DFT-PBEsol run on C4HfMoZr2(010) surface (C2/m, no. 12), 6.4 Å film finished: average nearest-neighbor distance = 2.106 Å, slab thickness d between the centres of the outermost atoms = 4.758 Å, minimum nearest-neighbour distance = 2.010 Å
MS-PBEl run on Hf3N2(10-11) surface (R-3c, no. 167), 9.1 Å film (remark: doubtful: it includes the strain energy of another functional's geometry) finished: E_surf = 2.30 J/m^2
DFT (r2SCAN) run on Al6CuRu5 (Immm, no. 71), neutral O interstitial, 24-atom cell, from the pure elements finished: defect formation enthalpy ΔH_f = -0.72 eV
r2SCAN+SOC run on InPdU (P-62m, no. 189) finished: density of electronic states g(E) within roughly 0.2 eV on either side of the Fermi level = 1.149 states/eV per atom, highest spin magnetic moment among all atomic sites = 2.361 μB, maximum on-site orbital magnetic moment (absolute value) = 1.265 μB [expt.: ordered moment 1.5 μB (for U)]
rMS-RPBEl run on Rb2Se4Sn2Sr (C2/m, no. 12) (remark: doubtful: it includes the strain energy of another functional's geometry) finished: formation enthalpy = -1.05 eV atom⁻¹
SG4 run on NiRh3 (Pmmm, no. 47), neutral Rh antisite on the Ni site, 32-atom cell, Rh-rich (remark: doubtful: it includes the strain energy of another functional's geometry) finished: defect formation enthalpy ΔH_f = 0.07 eV
DFT (r2SCAN) run on Ga2InP2Sb (Imm2, no. 44), Se atom occupying a P lattice site (next to 4 Ga), 1 in 10 finished: computed largest energy gap near the Fermi level = 0.419 eV, computed E_gap (HOMO-LUMO) = 0.000 eV
DFT-PBEsol run on Cr4Mo3V2 (P-3m1, no. 164) finished: C33 = 369.1 GPa, C44 = 133.7 GPa, Poisson's ratio (Voigt–Reuss–Hill average) = 0.318, longitudinal sound speed in the polycrystalline material = 6.897 km s⁻¹, transverse wave speed c_T in a polycrystalline solid = 3.566 km s⁻¹, Debye temperature (elastic) = 506.1 K
hybrid DFT (HSE06) run on CoPd2Ge5Sb3 (P1) (remark: doubtful: it includes the strain energy of another functional's geometry) finished: formation enthalpy = -0.02 eV atom⁻¹
hybrid DFT (HSE06) run on SrTiVO5 (C2/c) finished: density of electronic states g(E) within roughly 0.4 eV on either side of the Fermi level = 0.000 states/eV per atom, highest spin magnetic moment among all atomic sites = 0.771 μB
DFT-PBEsol run on GaGeMg4Pt2 (P-6m2, no. 187) finished: C33 = 165.5 GPa, C44 = 51.79 GPa, Poisson's ratio (Voigt–Reuss–Hill average) = 0.249, longitudinal sound speed in the polycrystalline material = 4.840 km s⁻¹, transverse wave speed c_T in a polycrystalline solid = 2.800 km s⁻¹, Debye temperature (elastic) = 356.1 K
DFT (LDA) run on Ti5Sb (Cmmm), (010) surface, 13.0 Å film (remark: doubtful: it includes the strain energy of another functional's geometry) finished: E_surf = 2.37 J/m^2
DFT (r2SCAN) run on N4TaW3(11-20) surface (P-6m2, no. 187), 7.2 Å film finished: average nearest-neighbor distance = 2.118 Å, slab thickness d between the centres of the outermost atoms = 5.698 Å, minimum nearest-neighbour distance = 2.037 Å
r2SCAN+D3(BJ)-ATM run on Mg2ScSn3(100) surface (Cmmm, no. 65), 9.0 Å film finished: density of electronic states g(E) within roughly 0.2 eV on either side of the Fermi level = 0.497 states/eV per atom
PBEsol+SOC run on Cl6Cs2Os(111) surface (Fm-3m, no. 225), 11.7 Å film finished: electron affinity = 4.81 eV
HISS run on GaMn (R-3m, no. 166) finished: density of electronic states g(E) within roughly 0.4 eV on either side of the Fermi level = 0.388 states/eV per atom, degree of spin polarisation around E_F = -34.67 %, highest spin magnetic moment among all atomic sites = 3.915 μB
DFT (r2SCAN) run on CCoRhY2 (P4/mmm, no. 123) finished: density of electronic states g(E) within roughly 0.4 eV on either side of the Fermi level = 0.600 states/eV per atom
hybrid DFT (HSE06) run on BaCu2HfSe4(001) surface (I222, no. 23), 4.2 Å film finished: computed E_g^dir = 3.274 eV
PET-OMat-S (machine-learned potential) run on Al2B2Mn3 (Cmmm, no. 65) finished: average volume per atom = 10.2 A^3/atom
MS-PBEl run on Cd3Hg2Se4Te (P1, no. 1), Cu atom occupying a Hg lattice site (next to 2 Se and 2 Te), 1 in 6 (remark: doubtful: it includes the strain energy of another functional's geometry) finished: energy of substitution = 0.62 eV
DFT-PBEsol run on MgPd3Sc2(10-10) surface (P-3m1, no. 164), 11.9 Å film finished: E_surf = 1.49 J/m^2
hybrid DFT (HSE06) run on Co6HfZn5(010) surface (Cmmm, no. 65), 6.1 Å film finished: degree of spin polarisation around E_F = 5.58 %, highest spin magnetic moment among all atomic sites = 1.879 μB
MS0 run on BiSc4Se3 (I4/mmm, no. 139) finished: computed VBM–CBM gap = 0.00 eV
hybrid DFT (HSE06) run on TiSi6C7 (Imm2), Ge substituting for Si (site 1 of 3), 16.7% Ge finished: length of lattice vector a = 3.123 Å, b-axis length = 22.01 Å, c lattice constant = 4.432 Å, average bond length at the dopant site (4 nearest neighbors) = 1.959 Å, change in cell volume per atom = 2.098 %